First-principles data

| compound | symmetry | system | experiment | theory | theoretical band gap [eV] |
|---|---|---|---|---|---|
| magnesium telluride(010) surface | Pmmn | 21.0 Å thick film | bulk MgTe (F-43m): band gap 3.67 eV (2 K) | SCAN+rVV10 | 2.89 |